DFT results

1. Mg₂AsP₇ in P1: DFT-r2SCAN calculated bandgap 0.67 eV
2. A-gadolinium oxide, (101̄0)-plane biaxial strain: -1.2%: rigid-ion Morse (force field) atomic volume 14.9 Å3/atom; vs expt.: unstrained Gd2O3 (Ia-3): volume 15.80 Å³/atom (293 K, diffraction)
3. α-As2Te3 in C2/m, +2% biaxial strain in the (001) plane, other dimensions held: r2SCAN+D3(BJ) (remark: without LO-TO splitting) ω_max(Γ) 203 cm^-1; vs expt.: unstrained As2Te3 (alpha, monoclinic, C2/m): highest zone-centre phonon 200 cm⁻¹ (powder, 300 K, Raman spectroscopy)
4. Cu₂TlGaSe₄ in I4̄2m: DFT-HSE06 calculated lowest direct band-gap energy E_dir 0.291 eV
5. Ti2Sn3S7Se3 in P3m1, +0.75% uniaxial strain along [11-20]: SCAN+rVV10 (remark: doubtful: the cells may differ in a second way, such as a distortion that only some of them made, so their differences needn't come from the stated change) calculated bandgap 0.45 eV
6. In₃AlAs₄ in P3m1: mTASK calculated lowest direct band-gap energy E_dir 1.230 eV
7. CaAg₂In in Fm3̄m: PET-OMAD-S (machine-learned potential) G_VRH 20.26 GPa, Hill-averaged Young's modulus 54.85 GPa, elastic constant C11 76.44 GPa, elastic constant C12 55.34 GPa, elastic constant C44 31.31 GPa, Poisson's ratio (Hill) 0.353
8. wurtzite boron nitride: DD-RSH-CAM calculated bandgap 7.58 eV; vs expt.: BN (hexagonal, P63/mmc): band gap 5.9 eV (direct)
9. HgHf₂Ti in P4/mmm, keeping the MgHf₂Ti lattice: mBEEF (remark: doubtful) average DOS within approximately ±0.2 eV of the Fermi level 0.744 states/eV per atom
10. TaZn₅ in P6̄2m: r2SCAN+SOC atomic volume 14.6 Å3/atom
11. Zn₄Pb₂Se₄TeS in Cm, keeping the Zn₄Hg₂Se₄TeS lattice: DFT-r2SCAN mean NN distance 2.503 angstrom, mean bond length between the Pb site and its 4 nearest neighbours 2.886 angstrom
12. Fr₂MnI₂Cl₄ in I4/mmm, (001)-plane biaxial strain: +0.5%: DFT-r2SCAN atomic volume 35.0 Å3/atom